1. InAgMg2Se4 (I-42m), biaxial ε∥ = +1.5%, (100) plane: PET-OMat-S (machine-learned potential) lowest ω_opt(Γ) (< 0 if imaginary) 43.95 cm⁻¹
2. CuBC4N4 (P-43m), +2.4% biaxial strain in the (111) plane: N12 lowest ω_opt(Γ) (< 0 if imaginary) 101.2 cm⁻¹, mean clamped-ion dielectric constant 2.910, orientationally averaged refractive index in the long-wavelength limit 1.706, optical anisotropy Δn (ne − no) -0.022
3. Al5P2As2Sb (R3m), at 6 gigapascals: GFN1-xTB (tight binding) lowest ω_opt(Γ) (< 0 if imaginary) -43.60 cm⁻¹
4. Cu2MgGeSe3Te (Cm), fixed MgCu2SiSe3Te cell: DFT-r2SCAN lowest ω_opt(Γ) (< 0 if imaginary) 51.85 cm⁻¹
5. TaIn2AsO8 (Cmmm): r2SCAN+D3(BJ) lowest ω_opt(Γ) (< 0 if imaginary) -70.79 cm⁻¹, mean clamped-ion dielectric constant 4.596, orientationally averaged refractive index in the long-wavelength limit 2.144
6. Au2In2BiSb (P-4m2), +3% biaxial strain in the (001) plane: PET-OMat-S (machine-learned potential) lowest ω_opt(Γ) (< 0 if imaginary) 37.25 cm⁻¹
7. WAlInO6 (P-31c), biaxial ε∥ = +3%, (0001) plane: r2SCAN+D3(BJ)-ATM lowest ω_opt(Γ) (< 0 if imaginary) 103.5 cm⁻¹, mean clamped-ion dielectric constant 4.732, orientationally averaged refractive index in the long-wavelength limit 2.175, optical anisotropy Δn (ne − no) -0.154
8. NiPt2Fe (P4/mmm), biaxial ε∥ = +1%, (001) plane: DFT-PBEsol lowest ω_opt(Γ) (< 0 if imaginary) 106.0 cm⁻¹
9. Sb2CrO2S3 (I4/mmm): SevenNet-0 (machine-learned potential) lowest ω_opt(Γ) (< 0 if imaginary) -141.4 cm⁻¹
10. HfSrSi2O7 (Cmcm): DFT-PBEsol lowest ω_opt(Γ) (< 0 if imaginary) 55.02 cm⁻¹, mean clamped-ion dielectric constant 3.227, orientationally averaged refractive index in the long-wavelength limit 1.796
11. yuanjiangite (SnAu): DFT-r2SCAN lowest ω_opt(Γ) (< 0 if imaginary) 48.80 cm⁻¹
12. Li2ThBr6 (P-31m): r2SCAN+D3(BJ) lowest ω_opt(Γ) (< 0 if imaginary) 43.62 cm⁻¹
13. In5NP2As2 (R3m), biaxial ε∥ = -1.6%, (0001) plane: DFT-r2SCAN lowest ω_opt(Γ) (< 0 if imaginary) 32.42 cm⁻¹
14. BSiPN4 (R3), biaxial ε∥ = +4.5%, (10-10) plane: DFT-r2SCAN lowest ω_opt(Γ) (< 0 if imaginary) 252.5 cm⁻¹, mean clamped-ion dielectric constant 3.649, orientationally averaged refractive index in the long-wavelength limit 1.910
15. BiLaSr2O6 (R-3), fixed Ca2LaBiO6 cell: HISS lowest ω_opt(Γ) (< 0 if imaginary) 68.63 cm⁻¹
16. In3GaSbAs3 (R3m): DFT-r2SCAN lowest ω_opt(Γ) (< 0 if imaginary) 35.56 cm⁻¹
17. PoSe2 (C2/m): optB86b-vdW (remark: doubtful: it relaxed to a cell whose proportions differ from the given one's by over 8%) lowest ω_opt(Γ) (< 0 if imaginary) 29.70 cm⁻¹
18. NbHfCN (I41md): PET-MAD-S 1.6 (machine-learned potential) lowest ω_opt(Γ) (< 0 if imaginary) 137.1 cm⁻¹
19. Mo3Ta2 (I4/mmm), fixed W2Mo3 cell: DFT-PBEsol lowest ω_opt(Γ) (< 0 if imaginary) 99.49 cm⁻¹, phonon resistivity ρph perpendicular to c at room temperature 4.151 micro-ohm cm, phonon-induced electrical resistivity in the c direction at room temperature 5.040 micro-ohm cm, electron-phonon coupling constant λ 0.273, conduction-electron mean free path at room temperature 19.02 nm [expt.: unstrained Mo0.6Ta0.4 (alloy, Im-3m): resistivity 21.2 μΩ cm (273 K, dc four-probe)]
20. GeSe2 (P63mc), -1.5% biaxial strain in the (0001) plane: r2SCAN+rVV10 lowest ω_opt(Γ) (< 0 if imaginary) 22.94 cm⁻¹
21. L12 Ni3Sn (Pm-3m), +1.6% uniaxial strain along [001]: DFT-r2SCAN lowest ω_opt(Γ) (< 0 if imaginary) 140.2 cm⁻¹
22. AuBr3 (P-1), at 4.5 GPa: rVV10 lowest ω_opt(Γ) (< 0 if imaginary) 54.48 cm⁻¹
23. Cu2NaKSe2 (P-3m1), biaxial ε∥ = -2%, (0001) plane: DFT-PBEsol lowest ω_opt(Γ) (< 0 if imaginary) 49.73 cm⁻¹
24. Fr2NbOF5 (I4mm), -4.5% uniaxial strain along [100], other dimensions held: DFT-PBEsol lowest ω_opt(Γ) (< 0 if imaginary) 33.58 cm⁻¹, mean clamped-ion dielectric constant 2.427, orientationally averaged refractive index in the long-wavelength limit 1.558
25. Nb4Rh4Ga2BiSb (I-4): HSEsol lowest ω_opt(Γ) (< 0 if imaginary) 100.2 cm⁻¹
26. MgK2H3F (Immm), biaxial ε∥ = +1%, (001) plane: DFT-PBEsol lowest ω_opt(Γ) (< 0 if imaginary) 106.8 cm⁻¹, mean clamped-ion dielectric constant 2.854, orientationally averaged refractive index in the long-wavelength limit 1.689
27. Cu3Au2 (I4/mmm), at 12 gigapascals: DFT-r2SCAN lowest ω_opt(Γ) (< 0 if imaginary) 91.44 cm⁻¹
28. BAl3P3As (Pm): optB88-vdW lowest ω_opt(Γ) (< 0 if imaginary) 83.01 cm⁻¹
29. CGe2Si5 (P3m1), +2.25% [11-20]/[1-100] shear strain: MACE-MPA-0 (machine-learned potential) lowest ω_opt(Γ) (< 0 if imaginary) 73.26 cm⁻¹
30. SrCu2O4 (I41/a): DFT-PBEsol lowest ω_opt(Γ) (< 0 if imaginary) 136.8 cm⁻¹
31. CuRh3 (P4/mmm): DFT-PBEsol lowest ω_opt(Γ) (< 0 if imaginary) 135.3 cm⁻¹, phonon resistivity ρph perpendicular to c at room temperature 5.555 micro-ohm cm, phonon-induced electrical resistivity in the c direction at room temperature 6.987 micro-ohm cm, electron-phonon coupling constant λ 0.208, conduction-electron mean free path at room temperature 11.15 nm
32. Ga3PtLa (I4mm): DFT-PBEsol lowest ω_opt(Γ) (< 0 if imaginary) 64.84 cm⁻¹